Computed values

Compound, Space group, Case, Functional, Remark, Result, observed
NiPtFe2, Pmmm, +2% biaxial strain in the (001) plane, LDA, -, density of states within about 0.2 eV of the Fermi level 0.734 states/eV per atom; mean Fermi velocity 3.602 10⁵ m/s; spin polarisation near the Fermi level -35.41 %; largest spin moment on one atom 2.638 μB, -
AlGa3AsP2Sb, Amm2, -, GGA-PBEsol, doubtful, mean electron effective mass 0.15 electron masses, -
Bi3Tl2LiSe6, C2/m, -1.5% biaxial strain in the (010) plane, GGA-PBE, -, longest distance from Tl to its first shell of neighbours 3.213 Å; strain normal to the (010) plane 0.965 %, -
Sn2LaKO6, P4/mmm, -, r²SCAN+rVV10, -, volume 13.3 Å³ per atom, -
Mo2W5, Fmmm, -, rev-vdW-DF2, -, calculated band gap 0.00 eV, -
Ti2Te3, P-31c, -, r²SCAN, -, volume 25.4 Å³ per atom, -
Si5C3, Pm, +1% uniaxial strain along [100], r²SCAN, -, "density of states within about 0.2 eV of the Fermi level 0.124 states/eV per atom; energy relative to the unstrained cell 1.267 meV/atom; uniaxial stress, positive in tension 3.205 GPa", -
alpha-tin monosulfide, -, +3% biaxial strain in the (100) plane, HSE06@PBE, doubtful, calculated band gap 1.50 eV, "unstrained SnS (Pnma): band gap 1.01 eV (powder, diffuse reflectance spectroscopy)"
TaW2MoS8, P-6m2, -1% biaxial strain in the (0001) plane, GFN1-xTB (tight binding), -, volume 16.8 Å³ per atom, -
tetragonal zirconia, -, -, LDA, -, static dielectric constant 40.4, "static permittivity 26 (tetragonal, ceramic, 298 K, at 100 kHz)"
TiNbMo2, Imm2, +2.4% biaxial strain in the (001) plane, GGA-PBEsol, -, calculated band gap 0.00 eV, -
Ti4Hf4CN7, Amm2, on the lattice of Ti4V4CN7, BLYP, -, density of states within about 0.4 eV of the Fermi level 0.283 states/eV per atom, -
Co3Fe5B4, Cm, -2.4% biaxial strain in the (010) plane, LDA, -, longest distance from Co to its first shell of neighbours 2.643 Å; strain normal to the (010) plane 2.592 %, -
LaCu2Ge2, I4/mmm, -, GGA-PBEsol, -, density of states within about 0.2 eV of the Fermi level 0.280 states/eV per atom, -
Mo3HfN4, P2/m, -, SevenNet-0 (machine-learned potential), -, shear modulus (Hill average) 127.1 GPa; Young's modulus (Hill average) 337.8 GPa; Poisson's ratio (Hill average) 0.329; longitudinal speed of sound in a polycrystal 6.933 km/s; transverse speed of sound in a polycrystal 3.499 km/s; elastic Debye temperature 534.3 K, -
marcasite-type iron diselenide, Pnnm, +2% biaxial strain in the (010) plane, GW (G0W0 from PBE), -, calculated band gap 0.49 eV, unstrained FeSe2 (Pnnm): band gap 0.9 eV
TaMo7, C2/m, at 16 GPa, r²SCAN, -, lattice constant a 5.404 Å; lattice constant b 8.809 Å; lattice constant c 5.388 Å; density 11.71 g/cm³; mean distance to the nearest neighbour 2.684 Å; shortest distance from Ta to its first shell of neighbours 2.694 Å, -
B2 nickel monosilicide, Pm-3m, -, r²SCAN, -, volume 11.0 Å³ per atom, NiSi (Pnma): volume 12.15 Å³/atom (diffraction)
L12 Pb3La, -, -, rSCAN, -, density of states within about 0.2 eV of the Fermi level 0.649 states/eV per atom, -
MgInP2C2, Pmm2, -, GGA-PBE, doubtful, density of states within about 0.2 eV of the Fermi level 0.291 states/eV per atom, -
PdNi3Ge2Si2, Pm, at 3 GPa, PET-OMAD-S (machine-learned potential), -, volume 12.9 Å³ per atom, -
γ-iron orthosilicate, -, -, AM05, -, net magnetic moment 1.14 μB per atom, -
full-Heusler SnMnNi2, -, -, r²SCAN, -, net magnetic moment 1.10 μB per atom, saturation moment per atom 0.995 μB (L2_1 Heusler)
rhombohedral BaTiO3, R3m, +1% biaxial strain in the (0001) plane, HSE06, -, calculated band gap 4.06 eV, unstrained BaTiO3 (P4mm): band gap 3.2 eV